- ZrTiP2Cl2 (space group #25), two-dimensional (2D) nanosheet, number of layers: 1: PBE+D3(BJ) calculated electronic band gap 0.00 eV
- Ta3V3B4 (space group P2/m), N substituting for B (site 1 of 2), 12.5% N: r2SCAN+D3(BJ)-ATM+SOC electronic DOS in a window of about ±0.4 eV centered on the Fermi energy 0.303 states/eV per atom
- Sb6SeTe8 (space group P1), neutral Sb vacancy (site 1 of 6), 30-atom cell, from the pure elements: GGA-PBE energy of formation 1.70 eV
- Ag4BrCl3 (space group Pm-3m): r²SCAN (remark: doubtful: it includes the strain energy of another functional's geometry) E_mix (ref. AgBr and AgCl, both Fm-3m) 4.482 meV per atom
- PtNiGeSi (space group #26), (010) face, film 5.9 angstroms in thickness: DFT-LDA (remark: doubtful: it includes the strain energy of another functional's geometry) E_surf 2.23 J/m2
- TaNbCN (space group #160), neutral O interstitial defect, periodic cell with 28 atoms: DFT-LDA electronic DOS in a window of about ±0.4 eV centered on the Fermi energy 0.303 states/eV per atom
- RhIrO4 (space group #65), (010) face, film 9.5 angstroms in thickness: GGA-PBE electronic DOS in a window of about ±0.2 eV centered on the Fermi energy 0.675 states/eV per atom
- ordered PbS0.5Te0.5 (space group #166), neutral antisite S on the Te sublattice, periodic cell with 28 atoms: HSE06@PBE calculated largest Eg near the Fermi energy 1.176 eV, calculated HOMO-LUMO gap 1.176 eV
- ZrNi, slab cut parallel to the (001) plane, roughly 8 Å in thickness, outermost Ni sites occupied by Pt: revPBE+SOC work function 4.03 eV
- In5GaSe6 (space group #8), two-dimensional (2D) nanosheet, number of layers: 1: r2SCAN+D3(BJ) formation energy per atom -0.60 eV/atom
- Zn3SSeTe (space group #156), Bi on the S site (site 2 of 2), 1 out of 6: DFT-LDA (remark: doubtful: it includes the strain energy of another functional's geometry) ΔE_sub 3.13 eV
- fluorite-type strontium difluoride, (110) face, film 10.0 angstroms in thickness: DFT-LDA average nearest-neighbour interatomic distance 2.405 Å, film thickness (nucleus to nucleus) 7.989 Å, minimum interatomic distance 2.362 Å
- Nb5Se2S2 (space group #12), (001) face, film 6.9 angstroms in thickness: GGA-PBEsol electronic DOS in a window of about ±0.2 eV centered on the Fermi energy 0.689 states/eV per atom
- PtSeTe (space group #156), two-dimensional (2D) nanosheet, number of layers: 1: r²SCAN (remark: doubtful: it includes the strain energy of another functional's geometry) formation energy per atom -0.39 eV/atom
- TiNi3Al2 (space group P-3m1), (11-20) surface, 8.2 Å film: GGA-PBEsol average nearest-neighbour interatomic distance 2.437 Å, film thickness (nucleus to nucleus) 6.291 Å, minimum interatomic distance 2.373 Å
- Nb6AlSiC4 (space group P-6m2): GGA-PBEsol unit-cell edge length a 3.106 Å, lattice parameter c 18.62 Å
- KZn2BO3Cl2 (space group R32): GGA-PBE calculated largest Eg near the Fermi energy 4.144 eV, calculated HOMO-LUMO gap 4.144 eV [measured: optical gap 6.39 eV (UV absorption)]
- ordered CaSn0.5Ge0.5 (space group #38), (010) face, film 9.4 angstroms in thickness: optB88-vdW work function 2.80 eV
- LaAlO3 (lanthanum aluminium oxide) (space group #74), Zn on the Al site, 1 out of 8: optB86b-vdW calculated largest Eg near the Fermi energy 3.729 eV, calculated HOMO-LUMO gap 0.000 eV [measured: undoped LaAlO3 (R-3c): band gap 5.6 eV (single crystal, optical measurement)]
- Li2FeTe2 (space group #115), W on the Fe site, W doping level: 25%: revPBE (remark: not the ground state) electronic DOS in a window of about ±0.4 eV centered on the Fermi energy 0.509 states/eV per atom, spin polarisation in the vicinity of the Fermi level -95.77 %, net μ_spin per cell 8 μ_B, maximum local spin moment 3.163 μ_B
- Fe3Co2Ni (space group #10): WC total magnetic moment per atom 1.98 μB/atom
- Fe3Cu (space group #221): GGA-PBEsol V/N 10.9 A^3/atom
- B1 rubidium chloride, (001) face, film 6.5 angstroms in thickness: PBE+D3(BJ) electron affinity 1.23 eV [measured: RbCl (Fm-3m): electron affinity 0.5 eV (film, photoelectric yield with synchrotron radiation)]
- PdPt3S4 (space group #69), neutral antisite Pd on the Pt sublattice (site 2 of 2), periodic cell with 24 atoms: GGA-PBEsol calculated HOMO-LUMO gap 0.113 eV
- HfTiGe2Te8 (space group Cm), sheet, 2 layers: HSE electron affinity 4.11 eV
- Cd8Zn4Se3S5Te4 (space group #1): Stillinger-Weber (force field) V/N 26.6 A^3/atom
- wurtzite cadmium monosulfide, (11-20) face, film 4.2 angstroms in thickness: GGA-PBE calculated electronic band gap 2.31 eV [measured: bulk CdS (P63mc): band gap 2.42 eV]
- millerite (nickel sulphide), neutral S vacancy, periodic cell with 30 atoms: GGA-PBEsol mean outward relaxation of the nearest neighbours around the defect 0.081 Å, maximum host-atom displacement 0.137 Å
- Ga2AlSb3 (space group P3m1), (11-20) surface, 6.5 Å film: r²SCAN electron affinity 4.80 eV
- ordered Ge0.9375Si0.0625 (space group #6), P on the Ge site (site 7 of 15), P doping level: 3.33%: GGA-PBE unit-cell edge length a 7.046 Å, unit-cell parameter b 4.070 Å, lattice parameter c 13.22 Å, average distance from the impurity site to the 4 nearest atoms 2.474 Å, ΔV_atom/V_atom -0.107 %
- Pd (palladium), (110) face, film 11.1 angstroms in thickness: PET-MAD-S 1.6 (machine-learned potential) E_surf 1.84 J/m2 [measured: Pd (fcc, Fm-3m): mean surface energy 2.1 J/m²]
- ordered Sc0.6Ga0.4N (space group #12): DFT-LDA V/N 10.3 A^3/atom